At the DFT-PBEsol level, thallium yttrium cadmium nitride (TlYCdN$_{2}$) [Pmm2, no. 25] shows a volume per atom of 21.3 Å3/atom. According to DFT-PBE, silver copper sulfide (AgCuS) [Pnma, no. 62] has a volume per atom of 18.6 Å3/atom. Experimentally, AgCuS (Pmc21) has a volume of 17.58 Å³/atom (13 K, diffraction). According to rev-vdW-DF2, 2H-CrSe$_{2}$ (+2% biaxial strain in the (0001) plane) has a volume per atom of 19.3 Å3/atom. According to PET-OMAD-S (machine-learned potential), Cd$_{6}$S$_{3}$SeTe$_{2}$ [P3m1, no. 156] (+1.5% uniaxial strain along [11-20]) has a volume per atom of 28.4 Å3/atom.